First-principles data

compound; space group; case; theory; remark; result; observed
YSi2; C2/m, #12; -; r²SCAN; -; formation energy from the elements -0.6 eV per atom; -
ordered NaIn0.5Ga0.5Se2; Amm2, #38; -; GGA-PBEsol; -; effective mass of electrons 0.16 m_e; -
Hf3S5Se; R3, #146; -; r2SCAN+rVV10; -; volume per atom 23 Å3/atom; -
C17H10N5O8S4; P-1, #2; -; mTASK; -; hole effective mass (harmonic mean over directions) 3.005 m_e; -
hexagonal GeO2; -; -3% axial strain along [0001] at fixed cross-section; HSE; doubtful; hole effective mass (harmonic mean over directions) 3.356 m_e; -
Sr2CaCoS6; P21/c, #14; -; GGA-PBEsol; -; volume per atom 21 Å3/atom; -
CaMn2O5; Pmmn, #59; +3% strain applied along the [001] axis; rMGGAC; -; largest single-site spin moment (m_max) 2.750 μ_B; -
ordered PbSnS0.5Te1.25Se0.25; P2/m, #10; -; LC-ωPBE; doubtful; calculated direct band gap 3.766 eV; -
Ti3VO8; Immm, #71; ε_biax = +1.5% in the (100) plane, all other strains zero; SevenNet-0 (machine-learned potential); -; "elastic strain energy 5.079 meV/atom; average in-plane normal stress (+ tensile, − compressive) 4.890 GPa"; -
Mg3In2Ge3; Immm; -; r²SCAN; -; DOS within ~0.2 eV of EF 0.373 states/eV per atom; -
CuAu-ordered In0.5Ga0.5P; -; +1.2% (001) biaxial strain; GGA-PBEsol; without LO-TO splitting; maximum zone-center phonon frequency (no LO-TO splitting) 330 1/cm; unstrained In0.5Ga0.5P (alloy, F-43m): highest zone-centre phonon 372 cm⁻¹ (infrared transmission)
C14H24Ge2; C2/m, #12; -; HSE06+D3; -; volume per atom 10 Å3/atom; -